Calculated properties

[rVV10] B2 YZn in Pm-3m: density of electronic states g(E) within roughly 0.2 eV on either side of the Fermi level = 1.170 states/eV per atom, mean Fermi velocity ⟨vF⟩ = 2.941 10⁵ m/s, Drude ħω_p (rms average over x, y and z) = 4.163 eV, direction-averaged ρλ = 10.38 10⁻¹⁶ Ω m²
[LDA] CdTe, +2% (001) biaxial strain, out-of-plane dimension fixed: calculated E_gap = 0.5 eV; vs measured: unstrained CdTe (zinc blende, F-43m): band gap = 1.47 eV (298 K)
[PBEsol] rock-salt CaS, (111) plane strained biaxially by +1.6%: a-axis lattice constant = 5.679 Å, ρ = 2.617 g cm⁻³, average distance from each atom to its closest neighbor = 2.840 Å, shortest bond length from Ca to its first coordination sphere = 2.840 Å, d_max from Ca to its first coordination shell = 2.840 Å, strain along the (111) plane normal = -1.192 %; vs measured: unstrained CaS (Fm-3m): a = 5.69 Å (powder, X-ray diffraction), density = 2.56 g/cm³ (296.75 K)
[rev-vdW-DF2] 2H-LiNbS2: atomic volume = 16 Å^3/atom; vs measured: volume = 15.49 Å³/atom (diffraction)